Calculated properties

Crystal	Space group	System	Functional	Remark	Result	measured
Ba2 Ca1 O6 Se1	No. 225	-	MACE-MPA-0+D3(BJ) (machine-learned potential)	-	mean atomic volume 14 A^3/atom	-
ZrWCoSi2	I-4m2	-1.5% biaxial strain in the (110) plane	PBEsol	-	N(E) within ~0.2 eV of EF 0.864 states/eV per atom; near-EF spin polarization -31.56 %; maximum spin magnetic moment on a single atom 0.768 μ_B; elastic strain energy 7.310 meV atom⁻¹; mean biaxial stress (tension positive) -5.170 GPa	-
Ca2 F2 S1	No. 164	+1.5% shear deformation between [0001] and [1-100]	HSEsol	-	calculated E_gap 4.7 eV	-
CdSiPBi	I212121	-	LDA	without LO-TO splitting	highest phonon wavenumber at q = 0 (without LO–TO splitting) 424 1/cm	-
Ga1 In1 P1 Sb1	No. 156	-	PBEsol	-	lowest Γ-point phonon frequency excluding acoustic modes (imaginary reported as negative) 43.00 1/cm	-
In2SeBrCl3	Fmm2	-	PBEsol	-	E_f -0.6 eV atom⁻¹	-
ilmenite-type calcium tin oxide	-	-	r2SCAN	-	a-axis length 5.502 angstrom; lattice constant c 15.30 angstrom; D_calc 5.136 g/cm3; ⟨dNN⟩ 2.102 angstrom; average distance from Ca to its 6 nearest neighbors 2.373 angstrom	a = 5.487, c = 15.287 Å (diffraction); CaSnO3 (perovskite type, Pnma): density = 5.572 g/cm³ (X-ray cell volume)
Cd1 K2 S4 Si1	No. 121	-	SCAN	-	mean atomic volume 24 A^3/atom	-